Computed values

monoclinic Mg2PbZnTe4 [Pm] | PBEsol | average volume per atom: 32.8 A^3/atom
orthorhombic Al2O3 [Pnma] | r2SCAN (remark: doubtful: a label or description may not fit the structure that was computed) | average volume per atom: 10.6 A^3/atom [experiment: Al2O3 (R-3c): volume 8.49 Å³/atom (298 K, diffraction)]
trigonal ordered Cd0.375Zn0.625S0.5Se0.5 [P3m1], P = 2 GPa | r2SCAN | average volume per atom: 22.6 A^3/atom
C12H12Br2Cl2AuN2 [P-1], +1.2% uniaxial strain along [100] | r2SCAN+D3(BJ) | average volume per atom: 12.4 A^3/atom
kesterite Cu2ZnSnSe4, -3% uniaxial strain parallel to [100] | vdW-DF2 | average volume per atom: 26.2 A^3/atom [experiment: unstrained Cu2ZnSnSe4 (I-42m): volume 22.93 Å³/atom (diffraction)]
Ba2Mg2PBiO [Cm] | r2SCAN | average volume per atom: 26.1 A^3/atom
hexagonal UFe3B2 [P6/mmm], biaxially strained by +4.5% in the (0001) plane | CHGNet 0.3.0 (machine-learned potential) | average volume per atom: 11.1 A^3/atom [experiment: unstrained UFe3B2 (P6/mmm): volume 11.04 Å³/atom (diffraction)]
Nb6NiPt [Pm-3] | HISS+SOC | average volume per atom: 16.6 A^3/atom
tetragonal MgHfZnCd [I4/mmm] | PET-OMAD-S (machine-learned potential) | average volume per atom: 18.7 A^3/atom
4H-SnS2 [P6_3mc], +1% uniaxial strain parallel to [11-20] | rev-vdW-DF2 | average volume per atom: 23.2 A^3/atom
monoclinic Y5O7 [C2/m], +1.5% uniaxial strain parallel to [010] | HISS | average volume per atom: 13.6 A^3/atom
hexagonal ZrCu2Sb [P6_3/mmc] | HSE06 | average volume per atom: 17.2 A^3/atom
PbCd2SeTe2 [P3m1], at 2 GPa | PBEsol | average volume per atom: 33.7 A^3/atom
tetragonal V5W2Cr [I4/mmm], P = 6 GPa | SevenNet-0 (machine-learned potential) | average volume per atom: 13.4 A^3/atom
monoclinic NiCu6 [C2/m], +0.75% uniaxial strain parallel to [010] | GFN1-xTB (tight binding) | average volume per atom: 13.7 A^3/atom
trigonal ordered Ge0.5Si0.5C [P3m1] | PET-OMat-S (machine-learned potential) | average volume per atom: 11.6 A^3/atom